{"formula": "CsGaCdCl6", "sg": "P312", "xc": "PET-OMAD-S (machine-learned potential)", "formation energy [eV atom⁻¹]": -1.35}
{"formula": "TiCo2PtSi5", "sg": "P3m1", "xc": "MS2", "remark": "doubtful: it includes the strain energy of another functional's geometry", "formation energy [eV atom⁻¹]": -0.40}
{"formula": "ordered Cs0.75Na0.25Te", "sg": "Immm", "xc": "r2SCAN meta-GGA", "formation energy [eV atom⁻¹]": -0.99}
{"formula": "Cu2HgSiS3Se", "sg": "Cm", "xc": "HSE06 hybrid DFT", "formation energy [eV atom⁻¹]": -0.49}
{"formula": "Y2ZnPtO6", "sg": "C2/m", "xc": "HSE06 hybrid DFT", "formation energy [eV atom⁻¹]": -2.32}
{"formula": "Sn5C4O", "sg": "R-3m", "xc": "optB88-vdW", "remark": "doubtful: it includes the strain energy of another functional's geometry", "formation energy [eV atom⁻¹]": 0.71}
{"formula": "MoRuAl", "sg": "P-6m2", "xc": "MACE-MPA-0 (machine-learned potential)", "formation energy [eV atom⁻¹]": -0.17}
{"formula": "NbMo2Se2Te4", "sg": "P3m1", "xc": "HSE06 hybrid DFT", "remark": "doubtful: it includes the strain energy of another functional's geometry", "formation energy [eV atom⁻¹]": -0.54}
{"formula": "CsUF6", "sg": "R-3", "xc": "r2SCAN meta-GGA", "formation energy [eV atom⁻¹]": -3.76, "experiment": "formation enthalpy = -2739 kJ/mol (298.15 K, solution calorimetry)"}
{"formula": "W3AgO8", "sg": "C2/m", "xc": "r2SCAN meta-GGA", "remark": "doubtful: it includes the strain energy of another functional's geometry", "formation energy [eV atom⁻¹]": -1.78}
{"formula": "Fe4GaAlN2", "sg": "P-6m2", "xc": "RPA@PBEsol", "remark": "doubtful: it includes the strain energy of another functional's geometry", "formation energy [eV atom⁻¹]": 0.02}
{"formula": "LaTlS2", "sg": "R-3m", "xc": "HSE06 hybrid DFT", "formation energy [eV atom⁻¹]": -1.68}
{"formula": "Ti2MnFe", "sg": "Pm-3m", "xc": "DFT-LDA", "remark": "doubtful", "formation energy [eV atom⁻¹]": -0.43}
{"formula": "BaAl2B2O7", "sg": "Cmcm", "xc": "HSE06 hybrid DFT", "formation energy [eV atom⁻¹]": -2.99}
{"formula": "ZrPt2Se4Te2", "sg": "P3m1", "xc": "rev-vdW-DF2", "formation energy [eV atom⁻¹]": -0.62}
{"formula": "Sc2Sb", "sg": "P4/nmm", "xc": "GGA-PBEsol", "formation energy [eV atom⁻¹]": -0.83}
{"formula": "TaCoNiAl5", "sg": "Pmm2", "xc": "SCAN", "remark": "doubtful: it includes the strain energy of another functional's geometry", "formation energy [eV atom⁻¹]": -0.36}
{"formula": "Ti2Pt2Se5Te3", "sg": "Pm", "xc": "PET-OMat-S (machine-learned potential)", "remark": "doubtful: it includes the strain energy of another functional's geometry", "formation energy [eV atom⁻¹]": -0.63}
{"formula": "W2MoVTe8", "sg": "P3m1", "xc": "mBEEF", "remark": "doubtful: it includes the strain energy of another functional's geometry", "formation energy [eV atom⁻¹]": -0.20}
{"formula": "Mn4GaGe3", "sg": "R3", "xc": "GGA-PBEsol", "formation energy [eV atom⁻¹]": -0.16}
{"formula": "Bi2Se", "sg": "P-3m1", "xc": "rev-vdW-DF2", "formation energy [eV atom⁻¹]": -0.21}
{"formula": "UFe4Si4", "sg": "I4/m", "xc": "GGA-PBEsol", "remark": "not the ground state", "formation energy [eV atom⁻¹]": -0.39}
{"formula": "Sc2AgZn", "sg": "Cmcm", "xc": "HSE06 hybrid DFT", "remark": "doubtful: it includes the strain energy of another functional's geometry", "formation energy [eV atom⁻¹]": -0.34}
{"formula": "Ta6GaSi", "sg": "P-6m2", "xc": "r2SCAN meta-GGA", "formation energy [eV atom⁻¹]": -0.06}